DFT results

With r2SCAN, we obtain for WRu7 (P-6m2) a formation energy of -0.04 eV/atom.

Calculations on Sr2Bi2S5 (Pnma) with r²SCAN+rVV10 yield a net magnetic moment of 0.00 μB/atom.

With r2SCAN, we obtain for Ag2CdSnTe3S (P1) a bulk modulus of 43 GPa.

Calculations on orthorhombic SiP2 (Pbam) with r²SCAN+rVV10 yield a bulk modulus of 26 GPa. Experiment gives SiP2 (phase not stated) a bulk modulus of 128.4 GPa (298 K).

With PBEsol, we obtain for Pd5TlAs (P4/mmm) a density of 11.95 g/cm³, an energy above competing phases of -47 meV/atom and a states at Fermi level of 0.15 per eV per atom.

With diffusion Monte Carlo on cohesion (with LDA's fixed nodes), we obtain for Li2SiO3 (Cmc21) a cohesive energy by diffusion Monte Carlo of 5.52 eV per atom.

Calculations on MnPt4Cu3 (I4/mmm) with r2SCAN yield a shear modulus of 74 GPa and a Young's modulus of 199 GPa.

Calculations on BaNb2O3(PO4)2 (R-3m) with AFQMC on the volume (with the RPA's size correction) yield a bulk modulus by AFQMC of 81.2 GPa, a volume by AFQMC of 14.55 Å³ per atom and a correction by AFQMC to the volume of -1.2 %.

With r²SCAN+DMFT at 600 K with a fixed double counting, paramagnetic, we obtain for Ca2RhIrO6 (C2/m) (double counting: fixed, bands: r2scan, kelvin: 600) a paramagnet's gap by DMFT of 0.0 eV, a mass enhancement by DMFT of 1.02, a paramagnet's largest lasting local moment along one axis by DMFT of 0.09 μB and a largest instantaneous local moment along one axis by DMFT of 1.13 μB.

Calculations on BaPbO2 (C2/c) with r2SCAN yield a volume of 20.0 Å³/atom.

With r2SCAN, we obtain for Fe2TcGa (I4/mmm) a formation energy of 0.01 eV/atom.

With r2SCAN, we obtain for LiSbTeO6 (R3) a density of 5.92 g/cm³, an energy above competing phases of 14 meV/atom and a cohesive energy of 4.04 eV/atom.

With HSE06, we obtain for Bi2GeO5 (Cmc21) a bulk modulus in HSE06 of 53 GPa, a shear modulus in HSE06 of 44 GPa and a Young's modulus in HSE06 of 103 GPa.

With a learned potential, on a structure that the potential relaxed and DFT didn't, we obtain for SiPN3 (Cc) a volume by a learned potential, on a structure that it relaxed and DFT didn't of 11.07 Å³ per atom, a formation energy by a learned potential, on a structure that it relaxed and DFT didn't of -0.746 eV per atom and an energy above rivals by a learned potential, on a structure that it relaxed and DFT didn't of 7 meV per atom.

Calculations on LaBi2O4Cl (P4/mmm) with G0W0 from HSE06 yield a least direct gap by G0W0 from HSE06 of 3.24 eV and an excess of the least direct gap over the band gap by G0W0 from HSE06 of 0.39 eV. In the lab, LaBi2O4Cl (P21/c) shows a band gap of 2.79 eV (powder, optical absorption edge).

Calculations on RuTaO4 (I41md) with r2SCAN (remark: the magnetic order is undecided) yield a net magnetic moment of 0.17 μB/atom.

Calculations on Fe3Ni12Zn (P4/mmm) with r2SCAN yield a magnetisation μ0M in r2SCAN of 1.14 T, a self-consistent anisotropy field in r2SCAN of -0.57 T, a self-consistent bound on the energy product in r2SCAN of 0 kJ/m³ and a self-consistent magnetic hardness κ in r2SCAN of 0.00.

With r²SCAN+U, we obtain for NaV4O8 (Cm) a net magnetic moment of 0.38 μB/atom.

With r²SCAN with independent particles and G0W0's gap, we obtain for Ba2CdS3 (Pnma) (gap: G0W0, wavelength: 589, thickness: 500) a spread of the onset of absorption between polarisations of 0.19 eV, an absorption coefficient at 589 nm of 0.00 per μm, a limiting solar efficiency of a film 500 nm thick of 0.2 %, an electronic permittivity by independent particles of 4.73 and a Abbe number of 20.4.

With r2SCAN, we obtain for K2Ga3 (I4/mmm) a volume of 27.2 Å³/atom.

With r2SCAN, we obtain for Sr2Fe2Sn2N (C2/m) a density of 5.70 g/cm³, an energy above competing phases of 69 meV/atom, a cohesive energy of 3.93 eV/atom and a states at Fermi level of 0.36 per eV per atom.

Calculations on the (100) surface of Ti2SnO6 (Pbcn) with r²SCAN+U+rVV10 yield a surface energy of 1.63 J/m2.

With r2SCAN, we obtain for LaSi (Cmcm) a density of 5.37 g/cm³, an energy above competing phases of -33 meV/atom, a cohesive energy of 5.11 eV/atom and a states at Fermi level of 0.70 per eV per atom. When LaSi (orthorhombic, Pnma) is measured, the density is 5.386 g/cm³ (X-ray density).

With r²SCAN+U, we obtain for Bi2Fe4O9 (Pbam) a formation energy of -1.59 eV/atom.

Calculations on Mg2Te3O8 (C2/c) with r2SCAN yield a computed band gap of 3.93 eV.

Calculations on the (012) face of NaSrPS4 (P21/m) with r²SCAN+rVV10 yield a surface energy of 0.31 J/m2.

Calculations on CaMo2O4 (I41/amd) with r²SCAN+U yield a net magnetic moment of 0.00 μB/atom.

With diffusion Monte Carlo on cohesion (with LDA's fixed nodes, against r²SCAN), we obtain for SrS2 (I4/mcm) a correction by diffusion Monte Carlo to the cohesive energy of -0.04 eV per atom.

With evGW0 from r²SCAN, we obtain for Sr3As4 (Fdd2) a least direct gap by evGW0 of 1.69 eV.

With r2SCAN, we obtain for ZrMn6Ge6 (P6/mmm) a bulk modulus of 145 GPa.

Calculations on Ti3Ta2C5 (C2/m) with r2SCAN yield a formation energy of -0.93 eV/atom.

Calculations on FeNbTe2 (P21/c) with r²SCAN+DMFT at 600 K with a fixed double counting, paramagnetic yield a paramagnet's gap by DMFT of 0.0 eV, a largest instantaneous local moment along one axis by DMFT of 2.12 μB and a lasting local moment by DMFT of 1.29 μB.